Calculated properties

hexagonal Rb2PdF6 [P63mc, No. 186] was studied in hybrid DFT (HSE06), where its calculated band gap equals 4.67 eV.
orthorhombic Na2CuP [Cmcm, No. 63] was studied in hybrid DFT (HSE06), where its average volume per atom equals 19.8 Å^3/atom. Experimentally, Na2CuP (Cmcm) has a volume of 20.05 Å³/atom (diffraction).
KNa2AuO2 [Pnnm] was studied in HSE06, with r²SCAN's spin-orbit correction, where its calculated absorber energy bandgap (Eg) in the photodiode equals 3.47 eV.
tetragonal Re2AlSi3 [P4mm, No. 99] was studied in DFT (r2SCAN), where its spin polarization P of the electric current (P < 0 for minority spin) equals 0.00 %, its lowest plasma frequency ωp along any direction equals 3.66 eV, its intraband plasma frequency maximised over crystal directions equals 5.85 eV, its ρ0λ equals 15.4 10⁻¹⁶ Ω m², its ρ × λ (best axis) equals 10.1 10⁻¹⁶ Ω m² and its resistivity scaling figure of merit ρ0 × λ (worst axis) equals 21.0 10⁻¹⁶ Ω m².
Within hybrid DFT (HSE06), trigonal Bi2In2Se5 [P-3m1, No. 164] is found to have a calculated band gap of 0.00 eV.
hexagonal KCuTe [P63/mmc, No. 194] was studied in hybrid DFT (HSE06), where its calculated band gap equals 1.75 eV.
Within DFT (r2SCAN), monoclinic Li2MgTiO4 [C2, No. 5] is found to have an E_f of -2.87 eV atom⁻¹.
monoclinic NiRh2Se4 [C2/m, No. 12] was studied in r²SCAN+rVV10, where its ρ equals 7.64 g cm⁻³, its E_hull (compound itself excluded from the hull) equals 45 meV per atom, its energy of cohesion equals 4.35 eV atom⁻¹ and its N(EF) equals 0.37 per eV per atom.
tetragonal ThFe2Si2 [I4/mmm, No. 139] was studied in r²SCAN+rVV10, where its maximum magnetic moment on an individual atom equals 1.70 Bohr magnetons, its saturation magnetic polarisation Js equals 0.00 T, its spin polarization ratio at the Fermi energy (absolute value) equals 0.00 % and its energy of the lowest non-ferromagnetic order relative to the ferromagnetic state equals -45 meV per magnetic atom.
Within DFT (r2SCAN), the (101) face of tetragonal Ti7W8 [P42/mnm, No. 136] is found to have a surface energy γ of 2.77 J m-2.
Pr2Ti2O7 [P21] was studied in DFT (r2SCAN), where its bulk modulus B equals 155 GPa.
Within DFT (r2SCAN), CaFe2O4-type BaHo2O4 is found to have a bulk modulus B of 130 GPa.
Within r²SCANh, tetragonal Cu2BeGeTe4 [I-4, No. 82] is found to have a magnetic moment per atom of 0.00 μB/atom.
Within Boltzmann equation in the hybrid HSE06, orthorhombic distrontium cuprate [Immm, No. 71] (remark: without scattering by spins) is found to have a ratio of maximum to minimum directional lattice thermal conductivity at 300 K from the Boltzmann transport equation with HSE06 of 1.38, a LTC in the most thermally resistive direction at 300 K from the phonon Boltzmann equation at the HSE06 level of 6.93 W/(m K), an average lattice thermal conductivity at 300 K from the Boltzmann transport equation (HSE06) of 8.25 W/(m K) and a directionally averaged HSE06 κL at 300 K with 20 nm grains of 3.85 W/(m K).
Within DFT (r2SCAN), YZr2N3 [I4/mmm] is found to have a 300 K resistivity of 8-nm-wide square nanowires from r2SCAN, corrected for spin-orbit interaction where applicable of 32.1 μΩ·cm, an electron Drude lifetime τD at T = 300 K from r2SCAN, with spin–orbit correction if any of 5.4 fs, a r2SCAN Ziman electron-phonon resistivity at 77 K, SOC-corrected where applicable of 2.21 μΩ·cm, an unscreened free-carrier plasma energy (r2SCAN meta-GGA, any SOC correction included) of 6.29 eV, a phonon-limited TCR at 300 K (r2SCAN, including any SOC correction) of 0.420 % per K and a maximum-to-minimum directional resistivity ratio of 1.26.
Within Boltzmann equation in r²SCAN, triclinic calcium pyroniobate [P-1, No. 2] is found to have an off-diagonal fraction κOD/κL at 300 K (BTE, r2SCAN) of 27.65 %, a maximum-to-minimum directional phonon thermal conductivity ratio at 300 K from the r²SCAN functional of 1.8, a lowest directional κL at 300 K (r2SCAN) of 1.68 W/(m K), a mean phonon Γ/ω (r2SCAN, 300 K) of 3.9 % and a r2SCAN BTE lattice thermal conductivity at 300 K, averaged over x, y and z of 2.20 W/(m K).
monoclinic Rb2InGe4As7 [Cm, No. 8] was studied in DFT (r2SCAN), where its ρ equals 4.54 g cm⁻³, its E_hull (compound itself excluded from the hull) equals 38 meV per atom, its energy of cohesion equals 3.09 eV atom⁻¹ and its N(EF) equals 0.08 per eV per atom.
Within DFT (r2SCAN), cubic Sc3MgO [Pm-3m, No. 221] is found to have a bulk modulus B of 90 GPa.
Within r²SCAN+U, tetragonal K2NaVOF5 [I4mm, No. 107] is found to have an E_f of -3.06 eV atom⁻¹.
Within DFT (r2SCAN), monoclinic Ta2NiAs [P21/m, No. 11] is found to have a bulk modulus B of 225 GPa.
tetragonal La4Mg [I4/m, No. 87] (spin-orbit: if heavy) was studied in r²SCAN with the coupling to phonons, where its Sommerfeld coefficient γ (r2SCAN, SOC-corrected where applicable) equals 40.63 mJ/(mol K²).
The (0001) face of hexagonal ZnNb3S6 [P6322, No. 182] was studied in DFT (r2SCAN), where its surface energy γ equals 0.49 J m-2.
Within isotropic Eliashberg theory in r²SCAN, orthorhombic Sc3AlC4 [Immm, No. 71] is found to have an isotropic Eliashberg Tc of 0.0 K.
Within hybrid DFT (HSE06), alpha-Ga4GeO8 is found to have a magnetic moment per atom of 0.00 μB/atom.
Within DFT (r2SCAN), the (100) face of cubic Ca8N5 [F-43m, No. 216] is found to have a work function Φ of 2.57 eV.
Within DFT-PBEsol, ThMg [P4/nmm] is found to have a ρ of 7.82 g cm⁻³, an E_hull (compound itself excluded from the hull) of 48 meV per atom and a N(EF) of 0.81 per eV per atom.
monoclinic CuMnGaSe3 [Cc, No. 9] (temperature: 300) was studied in Boltzmann equation in r²SCAN, where its mean fractional phonon linewidth at T = 300 K from r²SCAN Boltzmann transport calculations equals 2.30 % and its off-diagonal fraction κOD/κL at 300 K (BTE, r2SCAN) equals 4.00 %.
Within DFT (r2SCAN), tetragonal Y5BeS4 [I4/m, No. 87] is found to have a magnetic moment per atom of 0.00 μB/atom.
The (001) surface of ReNi [P4/mmm] was studied in DFT (r2SCAN), where its work function Φ equals 4.23 eV.
tetragonal HfCuCd2 [I4/mmm, No. 139] was studied in DFT (r2SCAN), where its calculated band gap equals 0.00 eV.
Within r²SCAN+DMFT at 600 K with a fixed double counting, paramagnetic, with an assumed rate for phonons, orthorhombic FeCo2B [Pnma, No. 62] is found to have a dc resistivity ρ at T = 600 K (DMFT) of 91 μΩ·cm.
Within AMSET without the carriers' screening of phonons (r²SCAN's bands fitted to HSE06's, with spin-orbit coupling), rhombohedral ordered MgTe0.5Se0.5 [R3m, No. 160] is found to have a fraction of electron scattering due to polar phonons in the pure crystal at 900 K of 96 %, an AMSET peak σS² along the most favourable axis divided by σS² along the least favourable axis at equal n-type doping and 900 K of 1.0, a maximum n-type power factor along the best axis at 900 K (AMSET) of 5.0 μW/(cm K²), an n-type electrical conductivity from AMSET at a carrier density of 10¹⁹ cm⁻³ and T = 900 K of 50 S/cm and an electron mobility at n = 10¹⁹ cm⁻³ and 900 K (AMSET) of 31 cm² V⁻¹ s⁻¹.